CdCu<sub>2</sub>GeS<sub>2</sub>Te<sub>2</sub> (Fmm2, no. 42) by r2SCAN (remark: without LO-TO splitting) -> highest phonon wavenumber at q = 0 (without LO–TO splitting) 312 cm⁻¹
hexagonal diamond Si (P6<sub>3</sub>/mmc, no. 194), sheared by +4.5% between the [1-100] and [0001] axes by LDA (remark: without LO-TO splitting) -> highest phonon wavenumber at q = 0 (without LO–TO splitting) 508 cm⁻¹ [measured: unstrained Si (4-layer polytype, P63/mmc): highest zone-centre phonon = 516 cm⁻¹ (powder, Raman at room temperature)]
BiTaNa<sub>2</sub>O<sub>6</sub> (R3, no. 146) by PBEsol (remark: without LO-TO splitting) -> highest phonon wavenumber at q = 0 (without LO–TO splitting) 802 cm⁻¹
cubic perovskite BaSiO3 (Pm-3m) by PBEsol (remark: without LO-TO splitting) -> highest phonon wavenumber at q = 0 (without LO–TO splitting) 508 cm⁻¹
BaCaS2O8 (R-3) by PBEsol (remark: without LO-TO splitting) -> highest phonon wavenumber at q = 0 (without LO–TO splitting) 1145 cm⁻¹
V9Ti2Re (Cmmm) by PBEsol (remark: without LO-TO splitting) -> highest phonon wavenumber at q = 0 (without LO–TO splitting) 275 cm⁻¹
CCl<sub>2</sub>F<sub>2</sub> (Fdd2, no. 43), under 1.5 GPa pressure by HSE06+D3(BJ) (remark: without LO-TO splitting) -> highest phonon wavenumber at q = 0 (without LO–TO splitting) 1176 cm⁻¹
Ga<sub>4</sub>Pt<sub>2</sub>ZrHf (Amm2, no. 38) by HSE06 (remark: without LO-TO splitting) -> highest phonon wavenumber at q = 0 (without LO–TO splitting) 255 cm⁻¹